Simulation summary

formula	space group	system	experiment	method	remark	result
TaMo3S6Se2	Pm, No. 6	biaxially strained by +1% in the (001) plane	-	PBE+D3(BJ)	doubtful	D(E) averaged from about 0.4 eV below to about 0.4 eV above EF 0.249 states/eV per atom
hexagonal diamond silicon	P6_3/mmc, No. 194	-	band gap 1.2 eV (4-layer polytype, optical transmission)	HSE06@PBE	-	calculated E_gap 1.0 eV
wurtzite lithium fluoride	-	biaxially strained by +1% in the (11-20) plane	unstrained LiF (Fm-3m): density 2.6 g/cm³ (single crystal, 293 K)	PBEsol	-	unit-cell parameter a 3.113 angstrom; c lattice constant 4.849 angstrom; density 2.138 g cm⁻³; average distance from each atom to its closest neighbor 1.868 angstrom; shortest Li nearest-neighbour distance 1.868 angstrom; longest center-to-vertex distance in the Li coordination polyhedron 1.881 angstrom
TaVS5	I4mm, No. 107	-	-	LDA	doubtful: it includes the strain energy of another functional's geometry	ΔEf -0.6 eV per atom
BaMn2SbBi	P3m1, No. 156	using the CaMn2SbBi cell parameters	-	RPBE	-	magnetization M 0.0 μB/atom
ordered CoNi3Si1.5Ge0.5	P3m1, No. 156	at 5 gigapascals	-	PBE	-	D(E) averaged from about 0.4 eV below to about 0.4 eV above EF 0.618 states/eV per atom
yttrium(III) selenide	-	ultrathin sheet, using the Bi2Se3 cell parameters	-	HSE06@PBE	-	calculated E_gap 3.0 eV
TiNbNi3Al3	R3m	-	-	PET-OMat-S (machine-learned potential)	-	B0 139 GPa
SrPtZn	Ima2	-1.6% biaxial strain in the (001) plane	-	PBE	doubtful	longest center-to-vertex distance in the Zn coordination polyhedron 2.737 angstrom
ordered AlP0.5As0.5	P-4m2, No. 115	-	-	PBEsol0	-	calculated E_gap 2.6 eV
cadmium chloride	P-3m1, No. 164	-	CdCl2 (R-3m): volume 24.94 Å³/atom (diffraction)	PBE+D3(BJ)	-	average volume per atom 25 A^3/atom
Sr2ZrSnO6	Pmm2, No. 25	-	-	SevenNet-l3i5 (machine-learned potential)	-	lowest zone-centre optic mode frequency (negative when imaginary) 24.78 1/cm
Li2PbNb2O7	I4/mmm, No. 139	-	-	PBE	-	average volume per atom 12 A^3/atom
HfZrTiN3	Imm2, No. 44	under uniaxial strain of +1.5% in the [100] direction	-	SevenNet-l3i5 (machine-learned potential)	-	total energy per atom referenced to zero strain 2.315 meV atom⁻¹; applied uniaxial stress (σ > 0 for tension) 4.391 GPa
Si4Ge3C	P-43m, No. 215	-	-	PET-OMat-S (machine-learned potential)	-	average volume per atom 18 A^3/atom
Pb3Ge5	P3m1, No. 156	-	-	PET-MAD-S 1.6 (machine-learned potential)	-	elastic stiffness coefficient c44 1.16 GPa
Co3Ni	P2/m, No. 10	under uniaxial strain of +1.5% in the [001] direction	-	PBEsol	-	magnetization M 1.4 μB/atom
C40 vanadium disilicide	P6_422, No. 181	biaxially strained by -3% in the (10-10) plane	unstrained VSi2 (C40, P6222): density 4.71 g/cm³ (calculated from X-ray cell); unstrained VSi2 (P6222): a = 4.571, c = 6.372 Å	r2SCAN	-	c lattice constant 6.132 angstrom; density 4.985 g cm⁻³; average distance from each atom to its closest neighbor 2.409 angstrom; shortest V nearest-neighbour distance 2.425 angstrom; longest center-to-vertex distance in the V coordination polyhedron 2.690 angstrom; (10-10) out-of-plane strain 1.185 %
Rb2PbSnBr6	P4/mmm, No. 123	-	-	PBE	-	ΔEf -1.3 eV per atom
Sr2TaSnO6	P4/mmm	-	-	MACE-MPA-0 (machine-learned potential)	-	ΔEf -2.7 eV per atom
BaGaGeH	P3m1	-	-	MACE-MPA-0 (machine-learned potential)	-	Hill shear modulus 27.38 GPa; Young's modulus (Voigt–Reuss–Hill average) 66.73 GPa; elastic stiffness coefficient c11 87.55 GPa; elastic stiffness coefficient c12 23.86 GPa; elastic stiffness coefficient c13 22.24 GPa; elastic stiffness coefficient c33 53.51 GPa
NaNbO3	Amm2	-	NaNbO3 (orthorhombic perovskite, Pbcm): band gap 3.45 eV	HSE06@PBE	-	calculated E_gap 3.9 eV
greenockite (cadmium sulfide)	-	-	electron mass 0.2 m_e (300 K)	LDA	-	electron effective mass 0.11 m₀
V2MnB2	Pnnm, No. 58	-	-	PBE	-	average volume per atom 9 A^3/atom